When Cu2CdHfO4 [P4mm] is calculated with rVV10, the volume is 12.8 Å³ per atom.
We ran GGA-PBEsol on LaSc2S4I [No. 123] and found that its volume is 29.7 Å³ per atom.
We ran r²SCAN on ordered ZrSi0.5Ge0.5 [No. 71] and found that its volume is 18.9 Å³ per atom.
We ran SevenNet-l3i5 (machine-learned potential) on ordered TiSe0.5S0.5 [No. 25] ((010) biaxial strain, ε = +3.6%) and found that its volume is 17.1 Å³ per atom.
When NaLaSn2O6 [Fm-3m] is calculated with r²SCAN, the volume is 13.1 Å³ per atom.
When VCo3Si4 [No. 146] is calculated with GGA-PBEsol, the volume is 11.3 Å³ per atom.
We ran GGA-PBE on Zr2CN [No. 123] ((001) biaxial strain, ε = -2.4%) and found that its volume is 12.1 Å³ per atom.
We ran GGA-PBEsol on rock-salt GaN and found that its volume is 9.4 Å³ per atom. Experiment gives GaN (P63mc) a volume of 11.52 Å³/atom (diffraction).
When ordered MoS1.5Se0.5 [No. 11] is calculated with GFN1-xTB (tight binding) (remark: doubtful: it relaxed to a cell whose proportions differ from the given one's by over 8%), the volume is 18.5 Å³ per atom.
We ran rigid-ion Morse (force field) on ordered Ge0.5Si0.5O2 [No. 65] (under uniaxial strain of +2.4% in the [001] direction) and found that its volume is 8.9 Å³ per atom.
When zinc-blende MoN is calculated with SevenNet-l3i5 (machine-learned potential), the volume is 12.8 Å³ per atom. Experiment gives MoN (P63mc) a volume of 10.01 Å³/atom (diffraction).
We ran GGA-PBE on NbP [No. 109] and found that its volume is 16.0 Å³ per atom.
When Mn3Sn [No. 194] ((0001) biaxial strain, ε = -1%) is calculated with MACE-MPA-0 (machine-learned potential), the volume is 13.7 Å³ per atom.
We ran GGA-PBEsol on Si4Ge3C [No. 215] and found that its volume is 17.9 Å³ per atom.
When TaWCo6 [P4/mmm] (-3.6% biaxial strain in the (001) plane) is calculated with EAM (force field), the volume is 12.1 Å³ per atom.
When HfWN2 [P-3m1] is calculated with r²SCAN, the volume is 10.9 Å³ per atom.